* CO (Pnma), at 0.5 GPa: HSE06+D3 calculated E_g 7.30 eV
* SrLa2SnO6 (R3), +2% biaxial strain in the (0001) plane: QSGW calculated minimum direct band gap 6.380 eV
* BaHSeI (P6₃mc): LAK effective mass of electrons 0.71 m_0
* CdScCsCl₆ (P312): MACE-MPA-0 (machine-learned potential) B_0 12 GPa
* Ga₅InP₂Sb₄ (P3m1), at 1 GPa: SG4 V/N 25.9 A^3/atom
* InB2N3 (P63/m): rVV10 directional harmonic mean hole mass ⟨1/m_h*⟩⁻¹ 1.767 m_0
* Zr₂Si₅C₇ (R3m): DFT-r2SCAN crystallographic density D_x 4.029 g cm⁻³, average distance from each atom to its closest neighbor 1.927 Å, a 3.206 Å, lattice constant c 56.54 Å, mean Zr-site bond distance (CN = 4) 2.131 Å
* Co₄IrZr (F4̄3m), ε_[001] = +1.5%, uniaxial: DFT-HSE06 calculated E_g 0.00 eV
* BiSc₃N (Pm3̄m): rev-vdW-DF2 formation energy -1.12 eV/atom
* Zn₂Be₄Se₅Te (P3m1), biaxially strained by +1% in the (0001) plane: DFT-HSE06 perpendicular strain ε_⊥ along the (0001) normal -0.404 %
* Hg₂CdMgSe₄ (I4̄2m): SG4 (remark: doubtful: it includes the strain energy of another functional's geometry) formation energy -0.50 eV/atom
* krypton (P6₃/mmc): rVV10 directional harmonic mean hole mass ⟨1/m_h*⟩⁻¹ 1.756 m_0, Hill shear modulus 2.81 GPa, Young's modulus (Voigt–Reuss–Hill average) 7.22 GPa, elastic modulus C11 9.65 GPa, elastic modulus C12 4.30 GPa
* Sn₄Ag₄EuSr (P4mm): DFT-PBEsol V/N 24.3 A^3/atom
* N-niobium pentoxide, biaxially strained by -2.4% in the (001) plane: r2SCAN+rVV10 (remark: doubtful: the cell isn't fully relaxed) strain energy per atom 19.36 meV per atom, mean in-plane stress (negative in compression) -9.196 GPa
* C14H24N2NiO15P4 (C2/c), +2% biaxial strain in the (001) plane: rVV10 V/N 9.6 A^3/atom [experiment: unstrained C14H24N2NiO15P4 (C2/c): volume 9.56 Å³/atom (293 K, diffraction)]
* InHfMg₂ (P4/mmm): RPA@r2SCAN formation energy -0.09 eV/atom
* InAl3N2As2 (Cm): DFT-r2SCAN a 12.76 Å, b-axis lattice constant 3.739 Å, lattice constant c 6.280 Å, crystallographic density D_x 4.568 g cm⁻³, average distance from each atom to its closest neighbor 2.066 Å, β (conventional cell) 115.0 °
* Ir₂Pd₃RuSi₃ (Cm): r2SCAN+SOC V/N 14.1 A^3/atom
* BiInCuCo₃ (P3m1): DFT (LDA) (remark: doubtful: the smearing may have much effect on the result) DOS within ~0.2 eV of E_F 1.025 states/eV per atom, spin polarization ratio near the Fermi energy 3.94 %, largest single-site spin moment (m_max) 0.072 Bohr magnetons
* C₂H₁₂Tl₂N₂ (P2₁/c): r2SCAN+D4+SOC calculated minimum direct band gap 4.022 eV
* AgAuPd₆ (P4/mmm), lattice parameters set to Pd₆AuCu values: PBEsol+DMFT largest local d moment surviving at long times in the paramagnet 0.103 Bohr magnetons, largest instantaneous d-shell magnetic moment 0.699 Bohr magnetons, mass enhancement m*/m 1.183
* YLiCs₂I₆ (Fm3̄m), ε_[110] = -1%, uniaxial: MS-PBEl (remark: doubtful) directional harmonic mean hole mass ⟨1/m_h*⟩⁻¹ 1.092 m_0
* Hf3TiP4 (P-3m1): WC DOS within ~0.4 eV of E_F 0.319 states/eV per atom
* CoLa (P6₃/mmc): DFT-PBEsol DOS within ~0.2 eV of E_F 0.692 states/eV per atom, avg. Fermi velocity v_F 3.724 10⁵ m/s, spin polarization ratio near the Fermi energy 1.96 %, largest single-site spin moment (m_max) 0.689 Bohr magnetons, MCA energy (positive for easy-axis anisotropy) -0.260 meV per atom, magnetocrystalline anisotropy energy per unit volume (positive values favor an easy axis) -1.937 MJ/m³
* lithium indium telluride (I4̄2d), lattice parameters set to LiGaTe₂ values: HSE06@PBE calculated minimum direct band gap 2.431 eV [experiment: unstrained LiInTe2 (tetragonal, I-42d): band gap 1.5 eV (direct)]
* Al7N3As3Sb (Imm2): PET-OMAD-S (machine-learned potential) formation energy -0.51 eV/atom
* ordered Mg₀.₂₅Cd₀.₇₅Po (P4̄3m): PET-MAD-S 1.6+D3(BJ) (machine-learned potential) lowest zone-centre optic mode frequency (negative when imaginary) 28.80 cm^-1
* Cu₃TaZr₂ (P4/mmm): DFT (LDA) calculated E_g 0.00 eV
* Ta₃B₄ (Immm), biaxially strained by +1.2% in the (001) plane: MACE-MPA-0 (machine-learned potential) strain energy per atom 6.152 meV per atom, mean in-plane stress (negative in compression) 7.749 GPa
* LaMg₅ (P4/mmm): DFT-HSE06 DOS within ~0.2 eV of E_F 0.370 states/eV per atom
* PtNiCo₂W₂Ti₂ (Cmmm): DFT-r2SCAN formation energy -0.14 eV/atom
* TaNiF₆ (Fm3̄m): DFT-r2SCAN magnetic moment per atom 0.26 μB per atom